Computed values

- Hg3MgSe4 in I-42m: DFT (PBEsol) C44 21.10 GPa, Poisson's ratio νH in the Hill approximation 0.371, polycrystalline longitudinal sound velocity 3.144 km/s, transverse elastic wave velocity in the polycrystal 1.423 km/s, ΘD (elastic) 157.0 K
- CuSn4 in Ccce: r2SCAN meta-GGA near-Fermi-level density of states (DOS, window half-width ≈ 0.4 eV) 0.407 states/eV per atom, maximum zone-centre vibrational frequency of the computational cell 150.1 1/cm
- tetragonal BaO2 in I4/mmm, -0.75% uniaxial strain along [110]: DFT (PBEsol) strain energy per atom 0.482 meV atom⁻¹, uniaxial stress (+ tensile, − compressive) -1.071 GPa
- GaInSc2N4 in P3m1: optB88-vdW theoretical band-gap energy 1.33 eV
- Ti5NbC6 in P-3m1, uniaxial [0001] strain of +3%: DFT (PBEsol) minimum optical phonon frequency ω_min at the Γ point (imaginary modes negative) 106.0 1/cm
- AISe (AgInSe2) in R-3m, -1.5% equibiaxial strain in (11-20): r2SCAN meta-GGA near-Fermi-level density of states (DOS, window half-width ≈ 0.2 eV) 0.212 states/eV per atom, average vF 3.560 10⁵ m/s, strain energy per atom 3.511 meV atom⁻¹, average in-plane stress (tensile positive) -1.687 GPa
- KLi2P in R-3m: PET-OMat-S (machine-learned potential) bulk modulus K 22 GPa
- Ag2Y2Se3S in Cm, 4 GPa: DFT (PBEsol) minimum optical phonon frequency ω_min at the Γ point (imaginary modes negative) 59.47 1/cm, relative permittivity εr (electronic contribution, averaged over directions) 9.109, n∞ (orientational average) 3.018
- Pt3Se6S2 in P1: DFT (PBEsol) bulk modulus K 66 GPa
- VZr2B4 in Immm, cell parameters taken from Ta2VB4: PET-OMAD-S (machine-learned potential) minimum optical phonon frequency ω_min at the Γ point (imaginary modes negative) 202.6 1/cm
- PdTiGe in F-43m: DFT (PBEsol) (remark: doubtful) static dielectric constant 26.4
- Al3Ru4Mo in P4/mmm: DFT (PBEsol) C33 410.8 GPa, C44 105.7 GPa, Poisson's ratio νH in the Hill approximation 0.294, polycrystalline longitudinal sound velocity 6.697 km/s, transverse elastic wave velocity in the polycrystal 3.615 km/s, ΘD (elastic) 504.4 K
- HfIr2Ga in I4/mmm: DFT (PBEsol) minimum optical phonon frequency ω_min at the Γ point (imaginary modes negative) 125.0 1/cm
- WV in Cmmm: DFT (PBEsol) near-Fermi-level density of states (DOS, window half-width ≈ 0.4 eV) 0.918 states/eV per atom, maximum zone-centre vibrational frequency of the computational cell 315.9 1/cm
- InSrGeH in P3m1: DFT-LDA atomic volume 20.2 A^3/atom
- otavite (CdCO3) in R-3c: PET-OMAD-S (machine-learned potential) (remark: without LO-TO splitting) highest-frequency Γ mode without LO–TO splitting 1378 1/cm; vs experimental value: highest zone-centre phonon = 1393 cm⁻¹ (powder, Raman at ambient conditions)
- AlRbSbH in P3m1: DFT-LDA atomic volume 24.8 A^3/atom
- ZrCa6Se8 in Fm-3m, 4 GPa: PBEsol0 atomic volume 24.6 A^3/atom
- Rh2TiGe2 in I4/mmm, under biaxial strain of +3% in the (001) plane, other dimensions fixed: PET-OMat-S (machine-learned potential) strain energy per atom 24.92 meV atom⁻¹, average in-plane stress (tensile positive) 7.491 GPa
- TlLi2PO4 in I-42m: GAM Voigt–Reuss–Hill shear modulus 14.40 GPa, E_VRH 39.78 GPa, C11 77.03 GPa, C12 67.42 GPa, C13 34.62 GPa
- In4SnO8 in C2/m, -2.4% uniaxial strain along [001]: DFT (PBEsol) strain energy per atom 2.290 meV atom⁻¹, uniaxial stress (+ tensile, − compressive) -2.119 GPa
- Ni4TiMg in F-43m: DFT-LDA E_f -0.36 eV per atom
- SnSc2P in Cmcm, cell parameters taken from Sc2GaP: r2SCAN meta-GGA near-Fermi-level density of states (DOS, window half-width ≈ 0.2 eV) 0.356 states/eV per atom
- GaIn3Se4 in R3m, uniaxial [11-20] strain of -0.8%: HSE06+D3(BJ) theoretical band-gap energy 1.17 eV
- AcMgGeBr in R-3m: HSE06+D3(BJ) minimum optical phonon frequency ω_min at the Γ point (imaginary modes negative) 37.96 1/cm
- Cr2V in Fd-3m: DFT (PBEsol) minimum optical phonon frequency ω_min at the Γ point (imaginary modes negative) 209.9 1/cm
- Tl2GaZr in I4/mmm: r2SCAN meta-GGA atomic volume 21.9 A^3/atom
- Zn3AsCl2I in Pm: MACE-MPA-0+D3(BJ) (machine-learned potential) E_f -0.76 eV per atom
- CoW in Pmma: vdW-DF2 atomic volume 14.0 A^3/atom
- CdTi4 in Fmmm: DFT (PBEsol) (remark: doubtful: it relaxed to a cell whose proportions differ from the given one's by over 8%) atomic volume 17.2 A^3/atom
- Al3NiZnIrZr3 in P-6: WC near-Fermi-level density of states (DOS, window half-width ≈ 0.2 eV) 0.405 states/eV per atom
- K2ScInCl6 in R-3: r2SCAN+rVV10 E_f -2.13 eV per atom